Computed values

| crystal | space group | case | method | remark | result | experiment |
|---|---|---|---|---|---|---|
| rock-salt CsH | Fm-3m | - | PBE | - | CBM effective mass 0.47 mₑ | - |
| Zr2NbCN2 | P-3m1 | - | r2SCAN | - | atomic volume 12 Å3/atom | - |
| Al₂RuNb | I4̄m2 | - | PBE | - | atomic volume 15 Å3/atom | - |
| CsCl-type LuAu | - | - | r2SCAN | - | calculated Eg 0.0 eV | band gap = 0 eV (CsCl type, a metal, no gap) |
| D022 Al₃Ti | - | - | PBEsol | - | atomic volume 16 Å3/atom | - |
| LuH₂ | Fm3̄m | on the lattice of LaH2 | MS2 | - | calculated Eg 0.0 eV | unstrained LuH2 (cubic fluorite, Fm-3m): band gap = 0 eV (metallic, no gap) |
| Cs2HgO2 | I4/mmm | - | PBEsol | - | calculated Eg 2.2 eV | - |
| chalcopyrite CdSiAs₂ | - | - | PET-OMAD-S (machine-learned potential) | - | incompressibility 65 GPa | - |
| gamma-Mg₂SiO₄ | - | -1.6% biaxial strain in the (001) plane | PBEsol | - | mass per unit volume 3.622 g cm⁻³; ⟨dNN⟩ 1.770 Å; smallest first-neighbour distance of oxygen 1.666 Å; maximum first-shell bond length around oxygen 1.666 Å; εzz (z normal to the (001) plane) 1.131 % | unstrained Mg2SiO4 (ringwoodite, Fd-3m): density = 3.563 g/cm³ (anhydrous) |
| half-Heusler CoNbSb | F4̄3m | - | revTPSS | - | calculated Eg 0.0 eV | - |
| layered α-AlLiO₂ | - | at 1.5 GPa | PET-MAD-S 1.6 (machine-learned potential) | - | atomic volume 8 Å3/atom | AlLiO2 (P41212) at ambient pressure: volume = 10.52 Å³/atom (diffraction) |
| RuVN | P4/nmm | - | PET-OMAD-S (machine-learned potential) | - | c44 120.1 GPa; Hill-averaged Poisson ratio 0.281; polycrystalline longitudinal elastic wave velocity vl 7.452 km s⁻¹; vt (polycrystal) 4.116 km s⁻¹; Debye temperature (elastic) 629.4 K | - |
| D022 Al₃Nb | - | - | PBE+rVV10L | - | atomic volume 16 Å3/atom | - |
| zinc-blende ZnO | - | - | GW (G0W0 from PBE) | - | calculated Eg 1.8 eV | band gap = 3.27 eV (zinc blende) |
| ordered LiI₀.₇₅Br₀.₂₅ | Pm3̄m | - | LDA | - | CBM effective mass 0.32 mₑ | - |
| full-Heusler Pd₂LiGe | - | - | SCAN | - | near-Fermi-level density of states (DOS, window half-width ≈ 0.2 eV) 0.425 states/eV per atom; mean carrier speed at the Fermi energy 7.603 10⁵ m/s | - |
| InSc₂N₃ | P3̄m1 | - | PBEsol | - | CBM effective mass 0.52 mₑ | - |
| hcp Y | - | at 1.5 GPa | AM05 | - | near-Fermi-level density of states (DOS, window half-width ≈ 0.2 eV) 1.913 states/eV per atom; mean carrier speed at the Fermi energy 2.671 10⁵ m/s | - |
| Si₂As₂O | Cmc2₁ | - | PBEsol | without LO-TO splitting | maximum zone-center phonon frequency (no LO-TO splitting) 854 cm^-1 | - |
| AlB₂N₃ | I4̄m2 | +1% biaxial strain in the (100) plane, other dimensions held | GLLB-SC | - | hole conductivity effective mass (directional harmonic mean) 0.824 mₑ | - |
| WMoN2 | P3m1 | - | PBEsol | without LO-TO splitting | maximum zone-center phonon frequency (no LO-TO splitting) 737 cm^-1 | - |
| BeTe | F-43m | at 4 GPa | PBEsol | - | VRH shear modulus G 44.31 GPa; Young's modulus (Voigt–Reuss–Hill average) 111.5 GPa; c11 118.8 GPa; c12 55.60 GPa; c44 55.56 GPa | BeTe (F-43m): C11 = 89 GPa (film, Raman frequencies of folded acoustic phonons) |
| Pt2In3 | P-3m1 | - | r2SCAN | - | ρ × λ parallel to the c axis 28.85 10⁻¹⁶ Ω m² | - |
| hexagonal TiB₂ | - | - | PBEsol | - | atomic volume 8 Å3/atom | volume = 8.55 Å³/atom (diffraction) |